First-principles data

crystal & space group & case & theory & remark & result & experiment \\
\hline
Al₂Cu₂Se₃Te & C2 & - & r2SCAN & - & volume 23.0 Å³ per atom & - \\
Au & Im-3m & - & r2SCAN & - & volume 17.6 Å³ per atom & Au (Fm-3m): volume = 16.88 Å³/atom (293 K, diffraction) \\
TiZr₃N & Pm3̄m & - & PBEsol & without LO-TO splitting & top optical phonon 541 cm⁻¹ & - \\
Ti₂ZrC & Cmmm & - & PBEsol & - & density of states within about 0.2 eV of the Fermi level 0.894 states/eV per atom; mean Fermi velocity 2.764 10⁵ m/s; shear modulus (Hill average) 65.61 GPa; Young's modulus (Hill average) 168.7 GPa; Drude plasma energy (mean over directions) 3.951 eV; resistivity times mean free path, ρλ (mean over directions) 10.85 10⁻¹⁶ Ω m² & - \\
YAlSi2O7 & C2 & - & r2SCAN & - & volume 10.9 Å³ per atom & - \\
In₂Cu₅Au & I4/mmm & - & PBEsol & - & theoretical band gap 0.00 eV & - \\
RhRbTe₂ & R3̄m & with the lattice vectors of KRhTe₂ & HSE06 & - & theoretical smallest direct gap 1.264 eV & - \\
strontium disulfide & C2/c & with the lattice vectors of CaS₂ & PBEsol & doubtful & mean electronic relative permittivity 7.406; long-wavelength refractive index (mean over directions) 2.721 & - \\
ZrSnS3Se & C2/m & - & r2SCAN & - & hole mass (harmonic mean over directions) 0.596 m_e & - \\
Cd2LaZn3 & P6/mmm & - & PBEsol & - & resistivity times mean free path, ρλ (in the basal plane) 20.94 10⁻¹⁶ Ω m²; resistivity times mean free path, ρλ (along c) 13.46 10⁻¹⁶ Ω m²; Poisson's ratio (Hill average) 0.287; longitudinal speed of sound in a polycrystal 3.974 km/s; transverse speed of sound in a polycrystal 2.172 km/s; elastic Debye temperature 266.1 K & - \\
ZnMg₇O₈ & Cmmm & - & DD-r2SCANH & - & theoretical band gap 7.13 eV & - \\
LuYO3 & P21/m & - & r2SCAN & - & volume 16.1 Å³ per atom & - \\
zinc indium telluride & I4̄ & - & rev-vdW-DF2 & - & theoretical band gap 0.81 eV & band gap = 1.4 eV (indirect, photoconductivity) \\
In₃Mg & Fmmm & - & r2SCAN & doubtful: the k-mesh, or the interpolation on it, may be too coarse & lattice constant a 6.369 Å; lattice constant b 6.478 Å; mean distance to the nearest neighbour 3.184 Å & - \\
In₈PAs₇ & R3m & - & PET-OMat-S (machine-learned potential) & - & bulk modulus 49 GPa & - \\
CaRbCsCl₄ & I4mm & - & LDA & - & volume 31.2 Å³ per atom & - \\